A15 Nb3Sn (Pm-3n); TM; theoretical E$_{gap}$: 0.00 eV [observed: band gap 0 eV (A15, a metal, no gap)]
Cd2HfAlPd4 (P4/nmm), 2 + 2 superlattice; r2SCAN meta-GGA; enthalpy of formation: -0.62 eV per atom
CoPdPt$_{6}$Si$_{2}$Ge$_{2}$ (P1), (2,2) superlattice; DFT (PBEsol); enthalpy of formation: -0.49 eV per atom
manganese metal (Mn) (Im$\bar{3}$m); MACE-MPA-0 (machine-learned potential); V/N: 11.0 Å³/atom [observed: Mn (I-43m): volume 12.20 Å³/atom (diffraction)]
Ag$_{2}$AlFeCl$_{6}$I$_{2}$ (P1), (2,2) superlattice; r2SCAN meta-GGA; V/N: 31.6 Å³/atom
La$_{2}$NiPtCu$_{4}$ (Pc), (2,2) superlattice; DFT (PBEsol); enthalpy of formation: -0.32 eV per atom
Ni$_{2}$MnFe (Pmma), (2,2) superlattice; MEAM (force field) (remark: not the ground state); bulk elastic modulus: 169 GPa
Co$_{2}$ZrSiGe (Cmme), (2,2) superlattice; r2SCAN meta-GGA; enthalpy of formation: -0.60 eV per atom
TiRhCu2Ni2 (P-4m2), 2 + 2 superlattice; r2SCAN meta-GGA; Voigt–Reuss–Hill shear modulus: 93.76 GPa; Hill-averaged Young's modulus: 244.4 GPa; Poisson's ratio (Voigt–Reuss–Hill average): 0.303; speed of sound (longitudinal, polycrystalline): 6.062 km s⁻¹; polycrystalline shear wave velocity: 3.222 km s⁻¹; Debye temperature from elastic wave velocities: 466.8 K
CrO2 (R3m); PBEsol+DMFT; largest persistent d-electron local moment in the paramagnet: 0.049 μB; largest instantaneous d-shell magnetic moment: 1.758 μB
Nb2Cd3Ir3 (R-3m), 1 + 1 superlattice; vdW-DF-cx; density of states within about 0.4 eV of the Fermi energy: 0.762 states/eV per atom
Fe$_{2}$PtNi$_{3}$ (P4/mmm); OFR2; magnetization M: 1.26 μB/atom